Relaxed structures from a DFT study of Co on Ca's site in CaF2 (Fm-3m)

They can include metastable forms and reference structures, such as a clean host or a free molecule. Learned potentials proposed many of the starting structures, and made any amorphous part.

A periodic cell (Ca19CoF40, charge +1, atomic moments summing to 3.9 μB), relaxed in r2SCAN with forces of up to 0.13 eV/Å left:
60
Lattice="-2.7192 5.4383 8.1575 8.1575 5.4383 2.7192 -8.1575 5.4383 -2.7192" pbc="T T T"
F -4.205 4.081 -1.358
F -6.776 6.787 -1.443
F -4.077 6.805 -1.343
Ca -2.748 2.742 -0.054
Ca -5.435 5.47 0.015
Ca -2.711 8.149 0.057
F 1.032 9.755 1.173
F -1.338 3.905 1.342
F -6.797 6.788 1.342
F -4.144 9.534 1.342
F -4.076 4.094 1.388
F 1.414 4.12 1.367
F -1.351 6.647 1.394
F -4.075 6.796 1.365
F 1.347 6.901 1.353
F -1.524 9.291 1.563
Ca 0.054 2.705 2.699
Ca -2.72 5.403 2.749
Ca 2.752 5.465 2.713
Ca -5.439 8.161 2.711
Ca -2.727 10.818 2.719
Ca -0.053 8.11 2.764
F 7.085 6.395 3.833
F 1.371 9.491 3.984
F -1.365 12.245 3.964
F -1.337 4.065 4.072
F 1.348 4.069 4.064
F -4.07 6.795 4.053
F 1.407 6.776 4.088
F 4.196 6.821 4.081
F -6.802 9.528 4.081
F -4.102 9.522 4.08
F -9.524 9.568 4.103
F -4.101 12.232 4.08
F -1.357 6.796 4.176
F -1.36 9.53 4.157
Ca 0.025 5.409 5.418
Ca -2.767 8.197 5.434
Ca 2.735 8.162 5.442
Ca -5.469 10.923 5.43
Ca 0.017 10.861 5.415
Ca -2.674 13.574 5.417
F -4.123 6.918 6.749
F -1.347 12.206 6.749
F 1.269 6.824 6.788
F -1.364 9.436 6.826
F 1.38 9.546 6.763
F -4.132 9.625 6.795
F 1.357 12.254 6.791
F -4.065 12.373 6.806
F -1.584 6.603 6.932
F 4.085 9.51 6.926
Co -2.571 5.494 8.111
Ca -0.023 13.592 8.116
Ca 0.052 8.205 8.178
Ca -2.708 10.875 8.153
Ca 2.732 10.939 8.169
F 1.483 9.515 9.498
F 1.325 12.253 9.495
F 4.338 9.844 9.853

A periodic cell (Ca19CoF40, charge +3), relaxed in r2SCAN with forces of up to 0.14 eV/Å left:
60
Lattice="-2.7192 5.4383 8.1575 8.1575 5.4383 2.7192 -8.1575 5.4383 -2.7192" pbc="T T T"
F -7.028 6.578 -1.585
F -4.21 4.062 -1.327
F -4.21 6.815 -1.327
Ca -2.767 2.781 0.023
Ca -0.017 5.439 0
Ca -2.767 8.097 0.023
Ca -5.425 5.439 0.061
F -1.141 9.739 1.133
F 1.128 9.737 1.135
F -6.811 6.816 1.263
F -1.367 4.036 1.407
F 1.394 4.037 1.351
F -4.081 4.097 1.418
F -4.08 6.78 1.419
F -1.367 6.841 1.408
F 1.393 6.841 1.352
F -3.993 9.501 1.358
Ca 2.785 5.439 2.707
Co 8.151 5.439 2.719
Ca -5.45 8.159 2.72
Ca 0.007 2.779 2.753
Ca -2.72 5.438 2.801
Ca 0.006 8.098 2.754
Ca -2.796 10.877 2.753
F 7.017 6.575 3.855
F -1.405 9.499 3.958
F 1.346 9.5 3.983
F -1.405 12.256 3.958
F 1.407 4.096 4.065
F 1.407 6.781 4.065
F 4.165 6.815 4.078
F -6.909 9.501 4.078
F -4.152 9.535 4.092
F -4.152 12.219 4.092
F -1.341 4.06 4.197
F -4.096 6.814 4.178
F -1.342 6.816 4.199
F -9.749 9.738 4.302
Ca 0.046 5.438 5.405
Ca -2.756 8.217 5.4
Ca 2.707 8.157 5.44
Ca -0.031 10.877 5.354
Ca -2.755 13.537 5.401
Ca -5.527 10.877 5.451
F 1.328 9.535 6.738
F 1.329 12.219 6.738
F 1.247 6.814 6.798
F -4.139 9.473 6.805
F -1.381 9.474 6.752
F -4.139 12.282 6.806
F -1.381 12.279 6.752
F 4.062 9.502 6.898
F -3.864 6.578 7.027
F -1.596 6.577 7.021
Ca 0.019 8.214 8.137
Ca 2.674 10.877 8.094
Ca 0.018 13.541 8.137
F 1.466 9.499 9.484
F 1.465 12.255 9.483
F 4.298 9.742 9.742

A periodic cell (Ca19CoF40, charge +3, atomic moments summing to 3.9 μB), relaxed in r2SCAN with forces of up to 0.10 eV/Å left:
60
Lattice="-2.7192 5.4383 8.1575 8.1575 5.4383 2.7192 -8.1575 5.4383 -2.7192" pbc="T T T"
F -7.102 6.471 -1.706
F -4.25 6.779 -1.379
F -4.035 4.053 -1.309
Ca -2.81 8.083 -0.07
Ca -5.417 5.381 0.035
Ca 0 5.44 0.001
Co -0.021 10.859 -0.002
Ca -2.704 2.742 0.09
F -1.032 9.822 1.088
F -6.809 6.818 1.212
F 1.331 3.921 1.345
F -1.347 6.951 1.332
F -4.058 4.082 1.397
F -1.364 4.171 1.427
F 1.428 6.702 1.365
F -4.091 6.778 1.398
F -3.936 9.498 1.351
F 1.422 9.467 1.351
Ca 2.779 5.388 2.728
Ca 0.092 8.137 2.707
Ca -5.438 8.157 2.72
Ca -2.757 10.934 2.746
Ca -0.075 2.791 2.802
Ca -2.731 5.485 2.778
F -1.339 9.537 3.913
F -1.311 6.824 4.03
F 1.398 4.097 4.089
F 1.399 6.795 4.057
F 4.073 6.799 4.09
F 6.801 6.833 4.135
F -6.94 9.498 4.089
F -4.117 9.539 4.068
F 1.369 9.518 4.084
F -4.113 12.237 4.105
F -1.409 12.266 4.121
F -1.378 4.099 4.246
F -4.068 6.818 4.222
F -9.839 9.841 4.371
Ca 0.041 5.496 5.414
Ca -2.646 8.234 5.352
Ca 2.721 8.161 5.44
Ca -5.495 10.829 5.432
Ca 0.009 10.928 5.38
Ca -2.803 13.579 5.457
F -1.349 6.855 6.717
F -1.356 9.617 6.732
F 1.372 6.799 6.79
F -4.05 9.368 6.811
F 1.339 9.523 6.761
F 4.07 9.517 6.803
F -4.146 12.153 6.797
F 1.373 12.216 6.761
F -1.372 12.394 6.83
F -3.772 6.494 7.121
Ca -0.013 8.18 8.067
Ca 2.698 10.823 8.123
Ca 0.091 13.521 8.232
F 1.325 9.489 9.467
F 1.532 12.217 9.54
F 4.034 9.493 9.552

A periodic cell (Ca19CoF40, charge -1, atomic moments summing to 2 μB), relaxed in r2SCAN:
60
Lattice="-2.7192 5.4383 8.1575 8.1575 5.4383 2.7192 -8.1575 5.4383 -2.7192" pbc="T T T"
F -6.739 6.873 -1.277
Ca -2.731 2.724 -0.023
Ca -5.487 5.438 -0.037
Ca -2.73 8.152 0.004
F -4.088 4.079 1.347
F -1.371 4.063 1.335
F -4.094 6.796 1.346
F -1.372 6.767 1.335
F 1.349 4.104 1.363
F 4.06 4.07 1.36
F -6.805 6.795 1.407
F 1.347 6.763 1.362
F 4.046 6.812 1.356
F -4.098 9.511 1.37
F -1.39 9.409 1.458
F 1.437 9.419 1.469
Ca 0.018 2.702 2.701
Ca -2.725 5.435 2.7
Ca 2.719 5.437 2.719
Co 7.249 5.436 2.718
Ca -5.447 8.157 2.725
Ca 0.028 8.157 2.72
Ca -2.715 10.865 2.723
F -1.365 4.08 4.023
F -4.085 6.791 4.047
F -1.365 6.79 4.021
F -9.456 9.449 3.994
F 1.351 4.078 4.082
F 1.364 6.788 4.091
F 4.075 6.803 4.087
F 6.769 6.817 4.1
F -6.761 9.525 4.081
F -4.06 9.511 4.078
F -1.347 9.526 4.104
F 1.359 9.518 4.139
F -4.05 12.24 4.08
F -1.354 12.233 4.081
Ca -2.683 8.146 5.44
Ca 2.72 8.159 5.449
Ca -5.422 10.882 5.437
Ca -2.689 13.622 5.449
Ca -0.037 5.438 5.471
Ca -0.001 10.879 5.46
F -4.111 6.9 6.697
F -1.27 6.894 6.69
F 1.408 6.795 6.803
F -6.76 9.531 6.79
F -4.065 9.544 6.791
F -1.36 9.55 6.814
F 1.358 9.516 6.823
F 4.073 9.524 6.798
F -6.763 12.226 6.797
F -1.364 12.219 6.804
F 1.35 12.25 6.821
F -4.067 12.255 6.791
Ca -0.04 8.11 8.16
Ca -2.718 10.877 8.156
Ca 2.702 10.893 8.16
Ca -0.048 13.651 8.161
F 4.047 9.499 9.488

A periodic cell (Ca19CoF40, charge -3, atomic moments summing to 2 μB), relaxed in r2SCAN with forces of up to 0.18 eV/Å left:
60
Lattice="-2.7192 5.4383 8.1575 8.1575 5.4383 2.7192 -8.1575 5.4383 -2.7192" pbc="T T T"
F -4.072 6.717 -1.311
F -6.69 6.933 -1.22
Ca -2.658 8.232 -0.123
Ca -2.706 2.708 0.012
Ca -5.459 5.457 0.01
Ca 0.047 5.438 0.054
F -4.077 4.116 1.318
F -1.365 4.106 1.347
F -1.324 6.794 1.342
F -4.072 6.862 1.334
F 1.314 4.125 1.437
F -6.788 6.819 1.443
F 1.354 6.808 1.423
F 4.02 6.804 1.415
F -4.14 9.588 1.422
F 3.901 4.145 1.475
F 1.478 9.447 1.478
F -1.534 9.359 1.632
Ca -0.012 2.716 2.738
Ca -2.688 5.514 2.665
Ca 0.023 8.213 2.741
Ca -2.683 10.909 2.733
Ca 2.681 5.489 2.799
Ca -5.402 8.182 2.761
F -9.255 9.364 3.916
F -1.356 4.144 4.016
F -4.028 6.843 4.025
F -1.338 6.841 4.047
F -4.007 12.216 4.034
F 1.342 4.092 4.13
F 1.35 6.855 4.139
F 4.028 6.857 4.118
F -4.014 9.54 4.122
F -6.676 9.564 4.113
F 6.714 6.902 4.199
F -1.315 9.57 4.203
F 1.375 9.559 4.155
F -1.338 12.284 4.164
Ca -0.017 5.463 5.46
Ca -2.688 8.153 5.486
Ca -0.004 10.944 5.505
Ca -5.367 10.962 5.467
Ca -2.827 13.7 5.494
Ca 2.733 8.208 5.556
F -4.232 7.015 6.643
F 4.148 9.643 6.637
F -1.218 6.926 6.729
F 1.392 6.772 6.796
F -6.721 9.532 6.79
F -4.034 9.565 6.83
F 1.288 9.583 6.787
F -1.344 9.545 6.882
F -3.954 12.139 6.864
F -1.31 12.217 6.888
F 1.415 12.271 6.858
Ca 0.057 8.141 8.206
Ca 2.766 10.766 8.239
Ca 0.03 13.632 8.19
F 2.928 8.394 8.355
Co 4.842 10.349 10.309

A periodic cell (Ca19CoF40, charge -2, atomic moments summing to 1.4 μB), relaxed in r2SCAN with forces of up to 0.19 eV/Å left:
60
Lattice="-2.7192 5.4383 8.1575 8.1575 5.4383 2.7192 -8.1575 5.4383 -2.7192" pbc="T T T"
F -6.679 6.905 -1.229
Ca -2.733 2.648 -0.011
Ca -5.447 5.44 -0.024
Ca -0.01 5.44 0.007
Ca -2.734 8.23 -0.008
F -4.092 4.08 1.347
F -1.379 4.082 1.328
F -4.092 6.801 1.343
F -1.38 6.776 1.326
F 1.33 4.116 1.37
F -6.8 6.786 1.424
F 1.329 6.765 1.37
F -4.173 9.466 1.42
F -1.379 9.377 1.5
F 1.474 9.416 1.489
Ca -2.722 10.877 2.646
Ca 0.035 2.726 2.721
Ca -2.73 5.439 2.682
Ca 2.785 5.439 2.719
Co 6.759 5.44 2.714
Ca 0.039 8.15 2.726
Ca -5.453 8.138 2.751
F -9.394 9.415 3.93
F -1.372 4.092 4.008
F -4.082 6.783 4.042
F -1.37 6.79 4.008
F 1.35 4.08 4.091
F 1.357 6.795 4.093
F 3.994 6.856 4.141
F -6.744 9.536 4.089
F -4.046 9.515 4.075
F -1.328 9.534 4.11
F 1.36 9.529 4.144
F -4.046 12.24 4.076
F -1.332 12.23 4.101
F 6.802 6.907 4.19
Ca -0.014 5.44 5.438
Ca -2.674 8.164 5.416
Ca -5.392 10.88 5.443
Ca -2.678 13.598 5.42
Ca 2.706 8.179 5.473
Ca -0.002 10.879 5.475
F -4.098 6.941 6.648
F -1.24 6.902 6.65
F 1.413 6.785 6.808
F -6.741 9.535 6.784
F -4.049 9.541 6.789
F -1.362 9.545 6.822
F 1.35 9.516 6.825
F 4.074 9.53 6.776
F -6.742 12.219 6.782
F -4.051 12.236 6.788
F -1.364 12.212 6.818
F 1.349 12.244 6.828
Ca -0.048 8.106 8.151
Ca 2.69 10.88 8.247
Ca -0.049 13.652 8.152
F 4.082 9.41 9.396
F 1.256 9.453 9.471
F 1.248 12.303 9.473

A periodic cell (Ca19CoF40, charge -2, atomic moments summing to 2.5 μB), relaxed in r2SCAN with forces of up to 0.13 eV/Å left:
60
Lattice="-2.7192 5.4383 8.1575 8.1575 5.4383 2.7192 -8.1575 5.4383 -2.7192" pbc="T T T"
F -6.688 6.899 -1.238
Ca -2.722 2.685 -0.013
Ca -5.45 5.439 -0.03
Ca 0.007 5.438 0.009
Ca -2.72 8.19 -0.013
F -4.083 4.082 1.331
F -1.364 4.104 1.327
F -4.082 6.797 1.331
F -1.363 6.772 1.327
F 1.345 4.115 1.374
F -6.786 6.788 1.42
F 1.344 6.765 1.374
F -4.152 9.465 1.421
F -1.372 9.357 1.526
F 1.47 9.418 1.48
Ca 0.054 2.734 2.732
Ca -2.719 5.439 2.677
Ca 2.798 5.439 2.72
Co 6.55 5.44 2.717
Ca -5.44 8.141 2.746
Ca 0.054 8.145 2.733
Ca -2.703 10.878 2.688
F -9.402 9.423 3.944
F -1.358 4.092 4.013
F -4.069 6.783 4.023
F -1.358 6.787 4.013
F 1.366 4.087 4.098
F 1.366 6.79 4.097
F 4.004 6.852 4.142
F -6.737 9.531 4.087
F -4.038 9.514 4.083
F -1.315 9.533 4.128
F 1.372 9.527 4.139
F -4.039 12.238 4.083
F -1.314 12.223 4.128
F 6.785 6.959 4.246
Ca -0.009 5.439 5.449
Ca -2.661 8.161 5.418
Ca -5.389 10.876 5.443
Ca -2.662 13.593 5.418
Ca 2.717 8.175 5.466
Ca 0.016 10.877 5.477
F -4.106 6.961 6.616
F -1.249 6.889 6.666
F 4.088 9.531 6.744
F 1.419 6.785 6.807
F -6.739 9.539 6.781
F -4.038 9.544 6.793
F -1.348 9.541 6.827
F 1.359 9.511 6.821
F -6.74 12.214 6.78
F -4.038 12.211 6.793
F -1.348 12.211 6.827
F 1.36 12.244 6.821
Ca -0.042 8.097 8.153
Ca 2.703 10.877 8.204
Ca -0.041 13.658 8.153
F 4.058 9.36 9.339
F 1.261 9.449 9.469
F 1.258 12.304 9.468

A periodic cell (Ca19CoF40, atomic moments summing to 3 μB), relaxed in r2SCAN:
60
Lattice="-2.7192 5.4383 8.1575 8.1575 5.4383 2.7192 -8.1575 5.4383 -2.7192" pbc="T T T"
F -4.117 4.068 -1.353
F -6.781 6.803 -1.357
Ca -2.702 2.699 -0.018
Ca 0 5.44 0.001
Ca -5.442 5.453 -0.019
Ca -2.692 8.186 0.018
F 1.24 9.642 1.243
F -4.075 6.811 1.344
F -1.355 4.016 1.358
F -4.074 4.085 1.378
F 1.377 4.108 1.36
F -6.798 6.786 1.367
F -1.36 6.756 1.38
F 1.35 6.849 1.356
F 4.05 6.795 1.366
F -4.088 9.532 1.357
F -1.364 9.482 1.385
Ca 0.017 2.689 2.691
Ca -2.723 5.428 2.724
Ca 2.724 5.447 2.726
Ca -5.436 8.159 2.718
Ca -0.012 8.172 2.714
Ca -2.689 10.861 2.701
F 6.933 6.653 3.939
F 1.37 9.507 4.032
F -1.366 12.249 4.037
F -1.361 4.079 4.072
F 1.349 4.068 4.075
F -4.073 6.788 4.053
F -1.351 6.809 4.123
F 1.378 6.79 4.08
F 4.134 6.811 4.089
F -9.521 9.512 4.092
F -6.794 9.526 4.08
F -4.074 9.512 4.08
F -1.356 9.52 4.098
F -4.092 12.234 4.083
Ca 2.721 8.158 5.44
Co -10.838 10.853 5.447
Ca -5.441 10.89 5.433
Ca 0.006 10.865 5.434
Ca -0.024 5.423 5.454
Ca -2.742 8.14 5.459
Ca -2.707 13.62 5.455
F 1.308 6.806 6.789
F -4.124 6.856 6.754
F -1.363 9.465 6.804
F 1.358 9.521 6.782
F -4.093 9.571 6.801
F -6.779 12.237 6.793
F -1.355 12.209 6.78
F 1.359 12.248 6.807
F -4.071 12.304 6.804
F -1.497 6.667 6.922
F 4.071 9.51 6.853
Ca -0.017 13.613 8.147
Ca -0.014 8.138 8.169
Ca 2.733 10.901 8.182
F 1.402 9.505 9.509
F 4.206 9.672 9.654

A periodic cell (Ca19CoF40, charge +2, atomic moments summing to 1 μB), relaxed in r2SCAN with forces of up to 0.12 eV/Å left:
60
Lattice="-2.7192 5.4383 8.1575 8.1575 5.4383 2.7192 -8.1575 5.4383 -2.7192" pbc="T T T"
F -6.572 6.492 -1.69
F -4.252 4.074 -1.372
F -4.095 6.824 -1.313
Ca -2.789 2.775 -0.077
Ca -0.001 5.44 0.001
Ca -5.376 5.423 0.088
Ca -2.748 8.101 0.105
F -6.816 6.783 1.238
F 3.976 6.781 1.333
F 1.316 6.865 1.34
F -4.192 9.506 1.328
F 0.862 9.659 1.251
F -1.362 3.878 1.383
F 1.431 4.019 1.369
F -4.076 4.074 1.413
F -1.366 6.611 1.42
F -4.08 6.759 1.39
F -1.609 9.256 1.592
Ca 0.021 2.742 2.735
Ca 2.75 5.452 2.709
Ca -5.459 8.141 2.688
Ca -2.789 10.77 2.717
Ca -2.722 5.38 2.791
Ca -0.118 8.081 2.792
F 7.357 6.364 3.664
F -1.408 12.229 3.881
F 1.331 4.076 4.037
F -4.067 6.799 3.999
F -6.807 9.489 4.042
F 1.348 9.476 3.97
F 1.426 6.78 4.067
F 4.245 6.805 4.065
F -4.163 9.53 4.075
F -4.157 12.21 4.073
F -1.333 4.041 4.199
F -1.369 6.785 4.228
F -1.407 9.525 4.16
F -9.255 9.914 4.457
Ca -2.734 13.5 5.338
Ca 0.092 5.438 5.372
Ca -2.854 8.241 5.42
Ca 2.722 8.157 5.42
Ca -5.529 10.916 5.432
Ca -0.01 10.85 5.367
Co -10.433 10.901 5.454
F -4.356 7.068 6.596
F 1.379 9.559 6.725
F 1.334 12.227 6.732
F -1.357 12.294 6.712
F 1.213 6.829 6.793
F -1.364 9.473 6.825
F -4.162 9.703 6.821
F -4.081 12.428 6.816
F -1.881 6.705 6.942
F 4.065 9.495 6.948
Ca 2.718 10.985 8.106
Ca 0.032 13.514 8.121
Ca 0.135 8.287 8.159
F 1.582 9.529 9.492
F 4.672 9.966 9.954

A periodic cell (Ca19CoF40, charge +2, atomic moments summing to 2.9 μB), relaxed in r2SCAN with forces of up to 0.11 eV/Å left:
60
Lattice="-2.7192 5.4383 8.1575 8.1575 5.4383 2.7192 -8.1575 5.4383 -2.7192" pbc="T T T"
F -6.628 6.526 -1.654
F -4.225 4.082 -1.369
F -4.113 6.818 -1.316
Ca -2.781 2.778 -0.082
Ca -0.003 5.442 0.001
Ca -5.391 5.411 0.077
Ca -2.767 8.091 0.118
F -6.815 6.784 1.25
F 1.324 6.844 1.345
F 3.994 6.792 1.344
F -4.179 9.496 1.337
F 1.005 9.636 1.272
F -1.356 3.881 1.383
F 1.428 4.019 1.369
F -4.068 4.066 1.415
F -1.373 6.629 1.407
F -4.097 6.75 1.401
F -1.55 9.303 1.536
Ca 0.038 2.756 2.747
Ca 2.756 5.446 2.717
Ca -5.465 8.146 2.704
Ca -2.794 10.753 2.726
Ca -2.724 5.397 2.787
Ca -0.094 8.093 2.771
F 7.313 6.382 3.694
F -1.397 12.226 3.873
F -4.075 6.797 4.021
F 1.353 9.478 4.001
F 1.339 4.087 4.056
F 1.427 6.792 4.069
F 4.253 6.8 4.069
F -6.84 9.507 4.058
F -4.17 9.519 4.088
F -1.397 9.521 4.146
F -4.135 12.202 4.068
F -1.338 4.049 4.192
F -1.37 6.787 4.199
F -9.355 9.853 4.392
Ca -2.721 13.492 5.333
Ca 0.075 5.461 5.387
Ca -2.828 8.226 5.426
Ca 2.732 8.155 5.433
Ca -5.517 10.91 5.436
Ca -0.006 10.859 5.379
Co -10.511 10.908 5.452
F -4.282 7.013 6.652
F 1.384 9.563 6.737
F 1.323 12.242 6.738
F -1.363 12.296 6.719
F 1.254 6.836 6.794
F -1.358 9.493 6.821
F -4.145 9.685 6.819
F -4.09 12.439 6.811
F -1.713 6.734 6.92
F 4.072 9.501 6.962
Ca 2.7 10.993 8.111
Ca 0.018 13.533 8.14
Ca 0.117 8.271 8.151
F 1.577 9.524 9.499
F 4.595 9.984 9.955

A periodic cell (Ca19CoF40, charge +2, atomic moments summing to 4.9 μB), relaxed in r2SCAN with forces of up to 0.13 eV/Å left:
60
Lattice="-2.7192 5.4383 8.1575 8.1575 5.4383 2.7192 -8.1575 5.4383 -2.7192" pbc="T T T"
F -6.759 6.684 -1.517
F -4.242 4.086 -1.369
F -4.097 6.814 -1.322
Ca -2.785 2.782 -0.076
Ca -5.397 5.454 0.066
Ca -2.735 8.113 0.099
F 1.032 9.716 1.195
F -6.799 6.787 1.303
F 1.329 6.906 1.341
F -4.144 9.513 1.339
F -1.339 3.872 1.353
F -4.073 4.092 1.416
F 1.436 4.093 1.371
F -1.359 6.626 1.423
F -4.072 6.773 1.392
F -1.5 9.3 1.548
Ca 0.07 2.734 2.713
Ca 2.768 5.468 2.716
Ca -5.446 8.152 2.709
Ca -2.766 10.788 2.716
Ca -2.709 5.383 2.791
Ca -0.077 8.068 2.796
F 7.157 6.366 3.683
F -1.366 12.225 3.88
F -4.061 6.798 4.026
F 1.362 9.477 3.962
F -1.311 4.04 4.126
F 1.364 4.072 4.057
F 1.42 6.769 4.09
F 4.23 6.817 4.072
F -6.83 9.515 4.074
F -4.144 9.53 4.079
F -1.386 9.521 4.14
F -4.118 12.216 4.076
F -1.363 6.786 4.239
F -9.525 9.663 4.227
Ca 0.062 5.408 5.396
Ca -2.811 8.235 5.421
Ca 2.734 8.155 5.435
Ca 0.013 10.841 5.382
Co -10.597 10.896 5.446
Ca -5.5 10.926 5.433
Ca -2.667 13.509 5.351
F -4.245 7.019 6.654
F 1.388 9.55 6.742
F -1.342 12.22 6.712
F 1.231 6.825 6.799
F -1.363 9.425 6.825
F -4.147 9.69 6.81
F 1.349 12.239 6.752
F -4.059 12.449 6.817
F -1.689 6.633 6.978
F 4.092 9.499 6.972
Ca 2.715 10.971 8.124
Ca 0.012 13.536 8.104
Ca 0.108 8.266 8.187
Ca -2.705 10.881 8.158
F 1.556 9.524 9.505
F 1.293 12.24 9.486
F 4.41 9.998 9.981

A periodic cell (Ca19CoF40, charge -5), relaxed in r2SCAN with forces of up to 0.12 eV/Å left:
60
Lattice="-2.7192 5.4383 8.1575 8.1575 5.4383 2.7192 -8.1575 5.4383 -2.7192" pbc="T T T"
F -6.65 6.98 -1.209
Ca -2.627 2.638 -0.02
Ca -5.432 5.455 -0.019
Ca -2.627 8.38 -0.015
Co -1.071 10.363 0.119
F -1.309 6.689 1.212
F -4.018 4.105 1.319
F -1.354 4.1 1.326
F -4.163 6.765 1.314
F 4.038 6.86 1.345
F 1.295 4.144 1.397
F 3.819 4.165 1.392
F 1.342 6.828 1.364
F -6.763 6.891 1.438
F -4.349 9.638 1.359
F 1.619 9.419 1.49
Ca -0.199 8.358 2.415
Ca -2.647 10.742 2.505
F -2.605 8.337 2.565
Ca -2.676 5.603 2.655
Ca 2.668 5.569 2.74
Ca -0.001 2.744 2.752
Ca -5.287 8.187 2.776
F -9.22 9.379 3.849
F -1.369 4.179 3.987
F -1.237 6.798 4.034
F -3.947 12.241 3.961
F 1.293 4.14 4.088
F -4.073 6.774 4.114
F 1.4 6.909 4.118
F 4.041 6.897 4.067
F -6.655 9.601 4.083
F 1.443 9.628 4.149
F -1.206 9.679 4.14
F 6.763 6.948 4.242
F -4.058 9.614 4.186
F -1.294 12.358 4.212
Ca -2.625 8.18 5.324
Ca 0.026 5.497 5.417
Ca -5.333 11.021 5.445
Ca 2.795 8.247 5.523
Ca 0.071 10.984 5.477
Ca -2.809 13.723 5.571
F -4.04 6.952 6.663
F -1.184 6.965 6.665
F 4.205 9.662 6.691
F 1.424 6.803 6.762
F -6.636 9.532 6.77
F -3.972 9.511 6.81
F -1.289 9.559 6.808
F 1.35 9.61 6.786
F -3.884 12.085 6.771
F -6.789 12.163 6.8
F 1.439 12.321 6.835
F -1.258 12.213 6.879
Ca -2.649 10.852 8.145
Ca 0.048 13.67 8.142
Ca 0.07 8.146 8.171
F 2.958 8.383 8.386
Ca 2.836 10.727 8.425

A periodic cell (Ca19CoF40, charge -5, atomic moments summing to 1.8 μB), relaxed in r2SCAN:
60
Lattice="-2.7192 5.4383 8.1575 8.1575 5.4383 2.7192 -8.1575 5.4383 -2.7192" pbc="T T T"
F -4.067 6.721 -1.332
F -6.675 6.976 -1.238
Ca -2.678 2.723 -0.018
Ca -5.466 5.476 -0.015
Ca -2.638 8.289 -0.024
Co -0.809 10.149 -0.001
F -1.321 6.687 1.215
F -4.041 4.142 1.281
F -1.34 4.147 1.328
F -4.162 6.8 1.303
F 1.314 4.131 1.406
F 3.862 4.147 1.436
F 1.325 6.81 1.395
F 4.026 6.823 1.352
F -6.764 6.888 1.428
F -4.291 9.695 1.369
F 1.68 9.368 1.526
Ca -0.162 8.338 2.496
F -2.549 8.394 2.502
Ca -2.68 5.601 2.65
Ca -2.609 10.762 2.586
Ca -0.017 2.735 2.746
Ca 2.652 5.554 2.741
Ca -5.281 8.214 2.764
F -9.189 9.307 3.838
F -3.951 12.225 3.929
F -1.373 4.171 3.982
F -1.258 6.801 4.047
F 3.989 6.919 4.025
F 1.303 4.125 4.096
F -4.048 6.79 4.079
F 1.357 6.891 4.121
F -6.642 9.614 4.07
F -4.045 9.605 4.192
F -1.238 9.648 4.223
F 1.427 9.61 4.162
F -1.3 12.345 4.243
F 6.589 7.085 4.32
Ca -0.002 5.482 5.438
Ca -2.644 8.166 5.383
Ca -5.324 11.04 5.44
Ca 2.762 8.228 5.505
Ca 0.073 10.976 5.487
Ca -2.819 13.743 5.502
F -4.182 7.081 6.62
F 4.171 9.647 6.61
F -1.202 6.938 6.709
F -6.627 9.551 6.73
F 1.409 6.804 6.763
F -1.29 9.53 6.85
F -3.976 9.579 6.817
F 1.341 9.619 6.798
F -3.853 12.125 6.765
F 1.473 12.326 6.821
F -1.213 12.174 6.917
Ca 0.071 13.645 8.147
Ca 0.09 8.15 8.181
Ca -2.636 10.869 8.156
F 2.939 8.352 8.334
Ca 2.86 10.742 8.367

A periodic cell (Ca19CoF40, charge -5, atomic moments summing to 2.6 μB), relaxed in r2SCAN:
60
Lattice="-2.7192 5.4383 8.1575 8.1575 5.4383 2.7192 -8.1575 5.4383 -2.7192" pbc="T T T"
F -4.064 6.727 -1.341
F -6.699 6.934 -1.234
Ca -2.69 2.679 -0.025
Ca -5.454 5.479 0.005
Ca -2.686 8.263 -0.036
Co -0.75 10.203 -0.011
F -1.327 6.707 1.184
F -4.029 4.148 1.284
F -1.345 4.15 1.294
F -4.146 6.838 1.282
F 3.983 6.814 1.34
F 1.305 4.091 1.395
F 1.28 6.752 1.411
F -6.756 6.899 1.438
F -4.344 9.684 1.399
F 3.835 4.107 1.457
F 1.816 9.19 1.747
F -2.462 8.469 2.397
Ca -0.127 8.3 2.539
Ca -2.679 5.588 2.617
Ca -2.638 10.781 2.557
Ca 2.65 5.551 2.742
Ca -0.018 2.743 2.769
Ca -5.321 8.22 2.773
F -9.044 9.171 3.659
F -1.39 4.203 3.937
F -3.961 12.244 3.944
F -4.022 6.811 4.01
F -1.271 6.82 4.032
F 3.952 6.928 4.044
F 1.283 4.147 4.089
F 1.332 6.929 4.121
F -6.616 9.646 4.075
F -4.021 9.603 4.159
F -1.219 9.655 4.203
F 1.443 9.655 4.239
F -1.287 12.355 4.281
F 6.547 7.143 4.403
Ca -0.001 5.503 5.427
Ca -2.644 8.181 5.359
Ca -5.305 11.019 5.44
Ca 2.761 8.246 5.514
Ca 0.068 10.981 5.513
Ca -2.8 13.736 5.491
F -4.245 7.123 6.51
F 4.156 9.669 6.625
F -1.238 6.909 6.712
F -6.598 9.555 6.719
F 1.407 6.829 6.779
F -1.295 9.502 6.83
F -3.963 9.576 6.793
F 1.325 9.609 6.845
F -3.853 12.127 6.763
F 1.483 12.321 6.842
F -1.206 12.135 6.958
Ca -2.647 10.848 8.148
Ca 0.047 8.135 8.188
Ca 0.043 13.654 8.154
F 2.989 8.422 8.419
Ca 2.809 10.762 8.354
